hexagonal Al$_9$Fe$_2$Zr$_8$ (space group P$\bar{6}$m2, hexagonal)
functional: DFT (r2SCAN)
net spin moment: 0.00 Bohr magnetons per atom

monoclinic BaNa$_3$NbO$_5$ (space group C2/m, monoclinic)
functional: r2SCAN+rVV10
net spin moment: 0.00 Bohr magnetons per atom

vacancy-ordered double perovskite Cs2ZrBr6 (space group Fm-3m)
functional: DFT (r2SCAN)
net spin moment: 0.00 Bohr magnetons per atom

antifluorite Cl$_6$K$_2$Pd
functional: HSE06 under pressure (with r2SCAN+rVV10's cells and pressures)
HSE06 bandgap deformation potential dE_g/dlnV: 2.11 eV
HSE06 minimum direct gap deformation potential dE_g^dir/d ln V: 2.05 eV

triclinic AgI$_2$KO$_6$ (space group P$\bar{1}$, triclinic)
functional: DFT (r2SCAN)
density: 3.96 g cm⁻³
energy of cohesion: 2.93 eV per atom

MnF3 (space group C2/c)
functional: r2SCAN+U
density: 3.67 g cm⁻³
decomposition energy (negative if stable): -83 meV/atom
observed: density = 3.701 g/cm³ (monoclinic, VF3 type, powder, 291 K, X-ray diffraction)

orthorhombic Ni$_3$Rh$_2$Si$_3$Y (space group Cmcm, orthorhombic)
functional: DFT (r2SCAN)
calculated electronic band gap: 0.00 eV

rhombohedral AsCu$_3$S$_3$ (space group R3m, rhombohedral)
functional: a learned potential, on a structure that the potential relaxed and DFT didn't
MLIP-relaxed volume (no DFT relaxation): 21.16 Å^3/atom
MLIP formation energy (MLIP-relaxed structure, no DFT relaxation): -0.231 eV per atom
energy relative to competing phases from a machine-learning potential, on a geometry optimized with the potential but not with DFT: 50 meV/atom
observed: AsCu3S3 (phase not stated): formation enthalpy = -163.9 kJ/mol (298 K, EMF)

rhombohedral InMg$_3$Sm$_2$ (space group R$\bar{3}$m, rhombohedral)
functional: DFT (r2SCAN)
remark: 4f moments left out
net spin moment: 0.00 Bohr magnetons per atom

AcFe2P2 (space group I4/mmm)
functional: r2SCAN+rVV10
mean atomic volume: 17.7 Å^3/atom

orthorhombic Br$_2$FeI$_2$Rb$_2$ (space group P2$_1$2$_1$2, orthorhombic)
functional: r2SCAN+U
formation energy from the elements: -1.33 eV per atom

orthorhombic CrO$_4$Sb (space group Cmmm, orthorhombic), start: r²SCAN
functional: DFT (r2SCAN)
r²SCAN bandgap before the G₀W₀ correction: 1.26 eV

LiHgOCl (space group Pmma)
functional: DFT-PBE
calculated electronic band gap: 1.90 eV

hexagonal BSZr$_2$ (space group P6$_3$/mmc, hexagonal)
functional: DFT (r2SCAN)
density: 5.65 g cm⁻³
decomposition energy (negative if stable): -50 meV/atom
energy of cohesion: 6.51 eV per atom
DOS at E$_F$: 0.40 per eV per atom

Zr3Al2 (space group P42/mnm)
functional: DFT (r2SCAN)
formation energy from the elements: -0.44 eV per atom
observed: formation enthalpy = -245 kJ/mol (tetragonal Al2Zr3 type (tP20), 298 K, solution calorimetry in liquid Al)

hexagonal Co$_3$Fe$_2$Sm (space group P6/mmm, hexagonal)
functional: DFT (r2SCAN)
remark: 4f moments left out
net spin moment: 1.60 Bohr magnetons per atom

GeTa3Se6 (space group P6322), no spin
functional: DFT (r2SCAN)
formation energy from the elements: -0.79 eV per atom

hexagonal HfS$_2$ (space group P6$_3$/mmc, hexagonal)
functional: r2SCAN+D4
mean atomic volume: 22.7 Å^3/atom

CsTl2F3 (space group P-3m1)
functional: hybrid DFT (HSE06)
formation energy from the elements: -2.02 eV per atom

orthorhombic Co$_2$Cs$_2$O$_5$ (space group Cmc2$_1$, orthorhombic)
functional: r2SCAN+U
calculated E$_g$^dir: 1.71 eV

hexagonal CuSiTb (space group P6$_3$/mmc, hexagonal)
functional: DFT (r2SCAN)
formation energy from the elements: -0.74 eV per atom

orthorhombic F$_3$Sb (space group Pnma, orthorhombic)
functional: r2SCAN+D4
density: 4.73 g cm⁻³
decomposition energy (negative if stable): 6 meV/atom
observed: F3Sb (Ama2): density = 4.385 g/cm³ (single crystal, directly measured density)

orthorhombic PtTh (space group Pnma, orthorhombic)
functional: DFT (r2SCAN)
mean atomic volume: 24.6 Å^3/atom

rhombohedral Na$_8$O$_6$Zr (space group R$\bar{3}$, rhombohedral)
functional: DFT (r2SCAN)
mean atomic volume: 12.8 Å^3/atom

hexagonal Os$_3$TcY$_2$ (space group P6$_3$/mmc, hexagonal)
functional: DFT (r2SCAN)
mean atomic volume: 18.0 Å^3/atom

rhombohedral B$_2$CaMg$_2$Ni$_7$ (space group R$\bar{3}$m, rhombohedral)
functional: DFT (r2SCAN)
density: 5.96 g cm⁻³
decomposition energy (negative if stable): -10 meV/atom
energy of cohesion: 4.52 eV per atom
DOS at E$_F$: 0.40 per eV per atom

triclinic Ag$_3$F$_{13}$Rb$_3$ (space group P1, triclinic)
functional: DFT (r2SCAN)
formation energy from the elements: -1.79 eV per atom

orthorhombic AgHgIS (space group P2$_1$2$_1$2$_1$, orthorhombic)
functional: r2SCAN+rVV10
formation energy from the elements: -0.25 eV per atom

cubic Cl$_6$CrInRb$_2$ (space group Fm$\bar{3}$m, cubic)
functional: r2SCAN+U+rVV10
net spin moment: 0.00 Bohr magnetons per atom

tetragonal CaCl$_4$Cs$_2$ (space group I4/mmm, tetragonal)
functional: r2SCAN+rVV10
density: 3.05 g cm⁻³
decomposition energy (negative if stable): 7 meV/atom
energy of cohesion: 3.87 eV per atom

hexagonal Al$_3$BHf$_5$ (space group P6$_3$/mcm, hexagonal)
functional: DFT (r2SCAN)
net spin moment: 0.00 Bohr magnetons per atom

monoclinic BeLiN (space group P2$_1$/c, monoclinic)
functional: DFT-PBE
shear modulus: 65 GPa
modulus of elasticity in tension: 158 GPa